The (11-20) surface plane of cubic V (vanadium) (space group Im-3m) (10.7 Å thick) was studied in TM (remark: doubtful: it includes the strain energy of another functional's geometry), where its surface energy equals 2.92 J/m2. In experiments on V (bcc, Im-3m), the mean surface energy is 2.5 J/m².
Hf5NbC3 (space group P31m) was studied in r²SCAN, where its V/N equals 16.0 Å³ per atom.
A neutral missing sodium atom (VNa) in tetragonal CuNa2CsO2 (space group I4/mmm) (30-atom supercell) was studied in N12, where its net spin magnetization integrated over the cell equals 1 Bohr magnetons and its highest spin magnetic moment among all atomic sites equals 0.076 Bohr magnetons.
Within PBEsol, a (001) slab of MnZrGe (thickness t ≈ 14 Å (ordered-cell indices), Hf substitution at the outermost Zr sites) is found to have a net spin moment of 0.31 μ_B/atom.
An ultrathin sheet of monoclinic W2SeTe3 (space group P2/m) (number of layers: 4) was studied in rVV10, where its electron effective mass equals 0.51 m₀.
A neutral missing lanthanum atom (VLa) (next to 3 Pd and 4 Zn) in monoclinic ZnPdLa2 (space group P2_1/m) (32-atom supercell) was studied in r²SCAN, where its mean outward displacement of first-shell atoms from the defect site equals 0.128 angstrom and its max. displacement of host atoms equals 0.425 angstrom.
Cesium on the barium site (CsBa) (9-fold site) in trigonal Pt2SrBa3O9 (space group P-3m1) (sublattice concentration 1/6) was studied in vdW-DF-cx, where its near-Fermi-level density of states (DOS, window half-width ≈ 0.4 eV) equals 0.683 states/eV per atom.
Bi substituting for Nb in rock-salt NbC (space group Fm-3m) (1 in 16) was studied in rev-vdW-DF2, where its near-Fermi-level density of states (DOS, window half-width ≈ 0.4 eV) equals 0.334 states/eV per atom.
hexagonal Sn3PtRh2La3 (space group P-62m) was studied in SevenNet-0 (machine-learned potential) (remark: without LO-TO splitting), where its highest Γ-point phonon frequency equals 159 cm⁻¹.
Within PBEsol, rhombohedral Pd2PtTe6 (space group R-3) is found to have a near-Fermi-level density of states (DOS, window half-width ≈ 0.2 eV) of 0.485 states/eV per atom, a GH of 33.43 GPa, an E_Hill of 86.00 GPa, a C11 of 136.2 GPa, a C12 of 51.99 GPa and a C13 of 43.94 GPa.
Within PBEsol, Pd substituting for Cu in Pt7Cu (space group Fm-3m) (1 in 4) is found to have a near-Fermi-level density of states (DOS, window half-width ≈ 0.4 eV) of 1.272 states/eV per atom.
Within WC, rhombohedral Sn3CdSe4 (space group R-3m) (remark: doubtful: it includes the strain energy of another functional's geometry) is found to have a formation energy from the elements of -0.51 eV/atom.
Within LDA, cubic YNaRbCsCl6 (space group F-43m) is found to have a GH of 13.99 GPa, an E_Hill of 36.04 GPa, a frequency of the highest optical mode at Γ in the computed cell of 309.6 cm⁻¹, a Voigt-Reuss-Hill Poisson ratio ν_VRH of 0.288, a longitudinal sound velocity vl (polycrystalline) of 3.799 km/s and a polycrystalline shear wave velocity of 2.073 km/s.
Molybdenum on the tantalum site (MoTa) in cubic TaTiBa2O6 (space group Fm-3m) (sublattice concentration 1/4) was studied in HSE06 (remark: doubtful), where its substitution energy equals 1.54 eV.
Within PET-MAD-S 1.6 (machine-learned potential), hexagonal W3Ta2C5 (space group P-6m2) is found to have a C44 of 177.5 GPa and a Voigt-Reuss-Hill Poisson ratio ν_VRH of 0.220.
monoclinic Zn2Au2Ni (space group C2/m) was studied in r²SCAN, where its minimum distance between any two atoms equals 2.498 angstrom.
monoclinic AlCu4(100) surface (space group P2_1/m) (8.4 Å thick) was studied in HSE06, where its calculated electronic band gap equals 0.00 eV.
orthorhombic Zn2Cd3Se2Te3(100) surface (space group Imm2) (8.7 Å thick) was studied in r²SCAN, where its electron affinity equals 3.76 eV.
Within HSEsol, orthorhombic NiScMg(001) surface (space group Cmcm) (7.5 Å thick) is found to have a near-Fermi-level density of states (DOS, window half-width ≈ 0.2 eV) of 0.688 states/eV per atom.
Within PBEsol, a neutral Mg interstitial in CaMg6Y2 (space group P-31m) (54-atom cell, from the pure elements) is found to have a formation enthalpy of 0.70 eV.
Within N12, rhombohedral MoVTaC2(11-20) surface (space group R3m) (9.1 Å thick) is found to have a near-Fermi-level density of states (DOS, window half-width ≈ 0.2 eV) of 0.693 states/eV per atom.
Within HSE06, hafnium on the titanium site (HfTi) (site 2 of 2) in rhombohedral Ti3La4O12 (space group R-3) (sublattice concentration 1/6) is found to have a calculated widest gap in the density of states around EF of 4.592 eV and a calculated occupied-unoccupied gap of 4.592 eV. Experiment gives undoped Ti3La4O12 (R-3) a band gap of 3.9 eV (powder, diffuse reflectance).
Within PBEsol, orthorhombic Ga6Cu2As3PTe4 (space group Fmm2) is found to have a V/N of 24.4 Å³ per atom.
The (11-20) surface of Pb2CdSnSe4 (space group R3m) (10.5 Å film) was studied in LDA (remark: doubtful: it includes the strain energy of another functional's geometry), where its surface energy equals 0.47 J/m2.
Within HSE06, rhombohedral AlB3N4 (space group R3m) is found to have a calculated smallest direct gap of 5.475 eV.
1T-tin diselenide was studied in vdW-DF3-opt2, where its calculated widest gap in the density of states around EF equals 0.267 eV and its calculated occupied-unoccupied gap equals 0.267 eV. In the lab, it shows a band gap of 1.0 eV.
Within HSE06, orthorhombic RuBa3O5 (space group Immm) is found to have a highest spin magnetic moment among all atomic sites of 0.270 Bohr magnetons.
Within HSE06, monoclinic Cu4Ag (space group C2/m) is found to have a calculated electronic band gap of 0.00 eV.
orthorhombic NiCoSi4(100) surface (space group Pmmn) (5.6 Å thick) was studied in PET-OMat-S (machine-learned potential), where its surface energy equals 1.52 J/m2.
A neutral missing oxygen atom (Va_O) (4-fold site) in monoclinic Mg2V2O7 (magnesium pyrovanadate) (space group C2/m) (33-site supercell, all Δμ = 0 relative to the elemental phases) was studied in PBEsol, where its formation enthalpy equals 4.46 eV.
Within LDA, cubic AuCo3N (space group Pm-3m) is found to have a net spin moment of 0.80 μ_B/atom.
A neutral missing aluminum atom (VAl) in cubic Al6GaBN8 (space group F-43m) (32-atom supercell) was studied in mBJ, where its calculated widest gap in the density of states around EF equals 1.220 eV and its calculated occupied-unoccupied gap equals 0.452 eV.